Crystal, Space group, System, measured, Theory, Mean atomic volume [A^3/atom]
CdIn2GeO6, #187, -, -, MACE-MPA-0 (machine-learned potential), 13.8
C49 TiSi2, Cmcm, +1% biaxial strain in the (010) plane, unstrained TiSi2 (Fddd): volume = 14.14 Å³/atom (diffraction), PET-MAD-S 1.6 (machine-learned potential), 14.3
hexagonal gallium(III) phosphide, -, -, GaP (F-43m): volume = 20.24 Å³/atom (diffraction), MS2, 20.7
PtPd4, #166, +2% [0001] uniaxial strain, -, EAM (force field), 14.8
In2SeS, P-6m2, at 1.5 GPa, -, PBE+D3(BJ), 26.6
In3P2Sb, #156, -, -, AM05, 28.9
Li3Ca2Ni, #194, -, -, PBE, 21.9
Li2Ca, #227, -, volume = 28.94 Å³/atom (diffraction), LDA, 25.6